| Crystal | Symmetry | measured | Theory | Result |
|---|---|---|---|---|
| MnYRbSe₃ | Cmcm | - | r²SCAN+rVV10 shifted to the HSE06 gap | refractive index in the long-wavelength limit 2.27; electronic contribution to the dielectric constant 5.15; 589 nm refractive index 2.41; zero-frequency electronic birefringence Δn(0) 0.181; birefringence (λ = 589 nm) 0.258; Abbe no. 11 |
| NiBa₂F₆ | P3̄m1 | - | r²SCAN+U shifted to the HSE06 gap | refractive index in the long-wavelength limit 1.60; electronic contribution to the dielectric constant 2.55; 589 nm refractive index 1.61; zero-frequency electronic birefringence Δn(0) 0.004; birefringence (λ = 589 nm) 0.005; Abbe no. 84 |
| CaCu2F11 | I4/mcm | - | r²SCAN shifted to the HSE06 gap | refractive index in the long-wavelength limit 2.05; electronic contribution to the dielectric constant 4.22; 589 nm refractive index 2.35; zero-frequency electronic birefringence Δn(0) 0.384; birefringence (λ = 589 nm) 0.629; lowest photon energy with direct absorption coefficient α_dir ≥ 1 μm⁻¹ 2.58 eV |
| C₁₃H₁₅AlN₂ | P1̄ | - | r²SCAN+rVV10 shifted to the HSE06 gap | refractive index in the long-wavelength limit 1.80; electronic contribution to the dielectric constant 3.23; 589 nm refractive index 1.86; zero-frequency electronic birefringence Δn(0) 0.285; birefringence (λ = 589 nm) 0.351; Abbe no. 14 |
| SiC3H9Cl | P21/m | - | r²SCAN+rVV10 shifted to the HSE06 gap | refractive index in the long-wavelength limit 1.57; electronic contribution to the dielectric constant 2.45; 589 nm refractive index 1.58; zero-frequency electronic birefringence Δn(0) 0.043; birefringence (λ = 589 nm) 0.045; Abbe no. 57 |
| KSrCoCl5 | C2/c | - | r²SCAN+U+rVV10 shifted to the HSE06 gap | refractive index in the long-wavelength limit 1.61; electronic contribution to the dielectric constant 2.60; 589 nm refractive index 1.63; zero-frequency electronic birefringence Δn(0) 0.016; birefringence (λ = 589 nm) 0.017; Abbe no. 43 |
| AuRbCsSb | P2₁/m | - | r²SCAN+rVV10 shifted to the HSE06 gap | refractive index in the long-wavelength limit 2.66; electronic contribution to the dielectric constant 7.09; 589 nm refractive index 3.43; zero-frequency electronic birefringence Δn(0) 0.483; birefringence (λ = 589 nm) 1.233; lowest photon energy with direct absorption coefficient α_dir ≥ 1 μm⁻¹ 1.61 eV |
| Hf₂SrBaO₆ | I4̄2m | - | r²SCAN shifted to the HSE06 gap | refractive index in the long-wavelength limit 1.99; electronic contribution to the dielectric constant 3.95; 589 nm refractive index 2.02; zero-frequency electronic birefringence Δn(0) 0.013; birefringence (λ = 589 nm) 0.014; Abbe no. 43 |
| hexagonal La₂O₂S | P3̄m1 | refractive index 2.2 (hexagonal, single crystal), electronic permittivity 4.67 | r²SCAN shifted to the HSE06 gap | refractive index in the long-wavelength limit 2.15; electronic contribution to the dielectric constant 4.64; 589 nm refractive index 2.22; zero-frequency electronic birefringence Δn(0) 0.017; birefringence (λ = 589 nm) 0.019; Abbe no. 27 |
| GeSb₄S₇ | P3̄m1 | - | r²SCAN+rVV10 shifted to the HSE06 gap | refractive index in the long-wavelength limit 4.31; electronic contribution to the dielectric constant 18.5; 589 nm refractive index 5.91; zero-frequency electronic birefringence Δn(0) 0.341; birefringence (λ = 589 nm) 1.853; lowest photon energy with direct absorption coefficient α_dir ≥ 1 μm⁻¹ 1.16 eV |
| GaIn₃Na₄S₈ | R3̄m | - | r²SCAN shifted to the HSE06 gap | refractive index in the long-wavelength limit 2.36; electronic contribution to the dielectric constant 5.56; 589 nm refractive index 2.48; zero-frequency electronic birefringence Δn(0) 0.111; birefringence (λ = 589 nm) 0.136; lowest photon energy with direct absorption coefficient α_dir ≥ 1 μm⁻¹ 3.15 eV |
| RbHgPuS3 | Cmcm | - | r²SCAN+rVV10 shifted to the HSE06 gap | refractive index in the long-wavelength limit 2.31; electronic contribution to the dielectric constant 5.35; 589 nm refractive index 2.57; zero-frequency electronic birefringence Δn(0) 0.237; birefringence (λ = 589 nm) 0.426; lowest photon energy with direct absorption coefficient α_dir ≥ 1 μm⁻¹ 2.11 eV |
| PtCaF₆ | C2/m | - | r²SCAN shifted to the HSE06 gap | refractive index in the long-wavelength limit 1.53; electronic contribution to the dielectric constant 2.34; 589 nm refractive index 1.54; zero-frequency electronic birefringence Δn(0) 0.005; birefringence (λ = 589 nm) 0.006; Abbe no. 51 |
| Sr2Ti2SbAsOF2 | I4mm | - | r²SCAN shifted to the HSE06 gap | refractive index in the long-wavelength limit 4.57; electronic contribution to the dielectric constant 20.9; 589 nm refractive index 2.61; zero-frequency electronic birefringence Δn(0) 2.492; birefringence (λ = 589 nm) 0.717; lowest photon energy with direct absorption coefficient α_dir ≥ 1 μm⁻¹ 0.51 eV |
| Na₃Al₂P₂O₈F₃ | Cmc2₁ | - | r²SCAN shifted to the HSE06 gap | refractive index in the long-wavelength limit 1.51; electronic contribution to the dielectric constant 2.29; 589 nm refractive index 1.52; zero-frequency electronic birefringence Δn(0) 0.004; birefringence (λ = 589 nm) 0.004; Abbe no. 95 |
| Li2C2O4 | P21/c | - | r²SCAN shifted to the HSE06 gap | refractive index in the long-wavelength limit 1.62; electronic contribution to the dielectric constant 2.63; 589 nm refractive index 1.64; zero-frequency electronic birefringence Δn(0) 0.308; birefringence (λ = 589 nm) 0.327; Abbe no. 48 |